Calculated properties

As2 O8 Pb1 Ti1 in C2/m was studied in PBEsol, where its V/N equals 14 Å³/atom.
Within r2SCAN, Pt3 Ta1 in Pm$\bar{3}$m (-2% isotropic strain within the (110) plane) is found to have a V/N of 16 Å³/atom. Measurements on unstrained Pt3 Ta1 (Pmmn) find a volume of 15.39 Å³/atom (diffraction).
Nb1 Ru1 Si1 in Pnma was studied in r2SCAN, where its V/N equals 15 Å³/atom.
As4 Cd1 Ga4 Se1 in R3m (+2% [11$\bar{2}$0] uniaxial strain) was studied in CHGNet 0.3.0+D3(BJ) (machine-learned potential), where its V/N equals 24 Å³/atom.
Ba2BiTaO6 in C2/m was studied in HSE06, where its V/N equals 16 Å³/atom.
Cd1 Cl6 Sn1 in P312 was studied in PBEsol+D3, where its V/N equals 23 Å³/atom.
Within PBEsol, Mo2 Si1 in P$\bar{3}$1m is found to have a V/N of 17 Å³/atom.
Within rev-vdW-DF2, Mo3 S4 Se2 in Cm (pressure: 2 GPa) is found to have a V/N of 18 Å³/atom.
Within r²SCAN+D3(BJ)-ATM, Ba1 Pt4 Sr3 Te4 in C2/m (+0.5% [010] uniaxial strain) is found to have a V/N of 27 Å³/atom.
Within PET-MAD-S 1.6 (machine-learned potential), Ca1 Cu4 Sb2 in P4$_2$/mnm is found to have a V/N of 18 Å³/atom.
C4H20B4Cl2N2O6 in P-1 was studied in r²SCAN+rVV10, where its V/N equals 9 Å³/atom.
Within BEEF-vdW, HfTa2VC3 in R3m (+1% biaxial strain in the (0001) plane) is found to have a V/N of 12 Å³/atom.
α-Ti in P6$_3$/mmc was studied in PBEsol, where its V/N equals 17 Å³/atom. Experimentally, it has a volume of 17.66 Å³/atom (diffraction).
Within r2SCAN, Ga5 N4 P1 in I$\bar{4}$m2 is found to have a V/N of 13 Å³/atom.
Ba1 P1 Ru2 Si1 in I4mm was studied in CHGNet 0.3.0 (machine-learned potential), where its V/N equals 21 Å³/atom.
Within MS0, Hg2 Pb1 S3 in P3m1 is found to have a V/N of 29 Å³/atom.